{"compound": "InScBiN3", "space_group": "I4mm, tetragonal", "system": "constrained to the YScInN3 lattice", "method": "PW91", "average DOS within approximately ±0.2 eV of the Fermi level [states/eV per atom]": 0.085}
{"compound": "B1 BaS", "system": "+1.5% equibiaxial strain in (111)", "method": "r²SCAN", "volume [Å³/atom]": 33.6, "lab value": "unstrained BaS (Fm-3m): volume = 32.58 Å³/atom (diffraction)"}
{"compound": "zinc blende GaP", "space_group": "F-43m, cubic", "system": "8 GPa", "method": "GGA-PBEsol", "remark": "doubtful", "mode-averaged Grüneisen parameter at room temperature": 0.423, "lab value": "GaP (F-43m) at ambient pressure: Grüneisen parameter = 0.76 (high-temperature value, thermal expansion)"}
{"compound": "HfGeO4", "space_group": "I41md", "method": "HSE06@PBE", "computed band gap [eV]": 3.72}
{"compound": "scheelite-type MoSrO4", "method": "GGA-PBEsol", "isotropic shear modulus μ (Hill approximation) [GPa]": 33.68, "polycrystalline Young's modulus (Hill) [GPa]": 87.43, "C11 [GPa]": 120.2, "C12 [GPa]": 62.00, "C13 [GPa]": 46.10, "C33 [GPa]": 104.4, "lab value": "shear modulus = 33 GPa, Young's modulus = 87 GPa, C11 = 119 GPa (tetragonal, single crystal, 298 K), C12 = 62 GPa (ultrasound velocities), C13 = 48 GPa (ultrasound velocities), C33 = 104 GPa (ultrasound velocities)"}
{"compound": "Ti4CN3", "space_group": "P4/mmm", "method": "WC", "volume [Å³/atom]": 9.5}
{"compound": "BeLiAs", "space_group": "P4/nmm, tetragonal", "system": "constrained to the LiBeP lattice", "method": "GW (G0W0 from PBE)", "computed band gap [eV]": 1.71}
{"compound": "HgTe", "space_group": "F-43m, cubic", "method": "r²SCAN", "volume [Å³/atom]": 35.6, "lab value": "volume = 33.85 Å³/atom (diffraction)"}
{"compound": "YGa2N3", "space_group": "P3m1, trigonal", "method": "GGA-PBEsol", "hole effective mass (harmonic mean over directions) [m₀]": 1.027}
{"compound": "fluorite-type LuH2", "method": "PET-OMAD-S (machine-learned potential)", "isotropic shear modulus μ (Hill approximation) [GPa]": 98.32, "polycrystalline Young's modulus (Hill) [GPa]": 226.8, "C11 [GPa]": 236.2, "C12 [GPa]": 45.38, "C44 [GPa]": 100.3, "Poisson's ratio (Voigt–Reuss–Hill average)": 0.153}
{"compound": "BiK2Cs", "space_group": "Fm-3m, cubic", "method": "PET-MAD-S 1.6+D3(BJ) (machine-learned potential)", "E_form [eV atom⁻¹]": -0.57}
{"compound": "AlInPAs", "space_group": "P3m1, trigonal", "system": "-1.2% equibiaxial strain in (0001)", "method": "HSE06@PBE", "computed band gap [eV]": 2.00}
{"compound": "Ca3PCl3", "space_group": "Pm-3m", "system": "+1.5% biaxial strain in the (001) plane", "method": "GGA-PBEsol", "remark": "without LO-TO splitting", "highest optical phonon frequency at Γ [cm-1]": 285}
{"compound": "purple plague (AuAl2)", "space_group": "Fm-3m", "system": "+1% biaxial strain in the (001) plane", "method": "GGA-PBEsol", "computed band gap [eV]": 0.00, "lab value": "unstrained AuAl2 (Fm-3m): band gap = 0 eV (a metal, no gap)"}
{"compound": "Al3CuNi", "space_group": "P3m1, trigonal", "method": "SevenNet-0 (machine-learned potential)", "volume [Å³/atom]": 14.4}
{"compound": "greenockite (CdS)", "method": "LDA", "remark": "doubtful: it includes the strain energy of another functional's geometry", "relative energy vs. the sphalerite-type polymorph [meV atom⁻¹]": 0.06}